Calculated properties

MnGeO3 (Pbca) | PBE0 | volume: 12.3 Å³ per atom [experiment: volume 12.20 Å³/atom (diffraction)]
yttrium dialuminide (Fd3̄m) | vdW-DF-cx | volume: 20.0 Å³ per atom
TiAu2 (I4/mmm) | r2SCAN | volume: 16.9 Å³ per atom [experiment: volume 16.74 Å³/atom (diffraction)]
α-niobium dioxide | HSE06 | volume: 11.6 Å³ per atom [experiment: volume 11.59 Å³/atom (diffraction)]
titanium tetrabromide (Pa3̄) | LDA | volume: 30.7 Å³ per atom [experiment: volume 35.67 Å³/atom (diffraction)]
InMnNi₂ (Fm3̄m) | rev-vdW-DF2 | volume: 13.6 Å³ per atom [experiment: volume 14.01 Å³/atom (diffraction)]
Mn2Mo3O8 (P63mc) | vdW-DF-cx | volume: 11.2 Å³ per atom [experiment: volume 11.50 Å³/atom (diffraction)]
GeS₃Sn (P2₁/c) | PBE | volume: 28.3 Å³ per atom [experiment: volume 24.47 Å³/atom (diffraction)]
Laves phase Bi₂Cs (Fd3̄m) | r2SCAN+D3 | volume: 38.0 Å³ per atom
Fe2P-type GePt₂ | vdW-DF3-opt2 | volume: 15.6 Å³ per atom
CeSn₃ (Pm3̄m) | r2SCAN, at 300 K with vibrations | volume: 27.0 Å³ per atom [experiment: volume 26.14 Å³/atom (diffraction)]
monoclinic potassium ytterbium tungstate | r2SCAN+D3 | volume: 12.8 Å³ per atom
perovskite gadolinium scandate | BLYP | volume: 13.1 Å³ per atom [experiment: volume 12.47 Å³/atom (diffraction)]
lead(II) oxide (P4/nmm) | r2SCAN | volume: 21.2 Å³ per atom [experiment: volume 19.84 Å³/atom (diffraction)]
CdCl2-type cobalt chloride | AM05 (remark: it relaxed far from the starting structure) | volume: 32.1 Å³ per atom [experiment: volume 21.09 Å³/atom (diffraction)]
kesterite-type CZTS | r2SCAN | volume: 19.9 Å³ per atom [experiment: volume 20.02 Å³/atom (293 K, diffraction)]